Computed values

## Sr3Fe2O7 in Cmcm
r2SCAN results
remark: the magnetic order is undecided
largest atomic moment: 3.34 μB
magnetisation: 0.00 T
size of the spin polarisation at Fermi level: 0.0 %
lead of parallel spins over the best other order: 0.0 meV per magnetic atom
experimental value: Sr3Fe2O7 (I4/mmm): ordered moment = 3.58 μB (for Fe, give or take 0.11, the in-plane moment of an elliptical helix, smaller along c, at 10 K, by neutron diffraction, on a single crystal)

## tetragonal ZnCu2Mn in P4/mmm
r2SCAN results
largest atomic moment: 3.85 μB
magnetisation: 0.00 T
size of the spin polarisation at Fermi level: 0.0 %
lead of parallel spins over the best other order: -143 meV per magnetic atom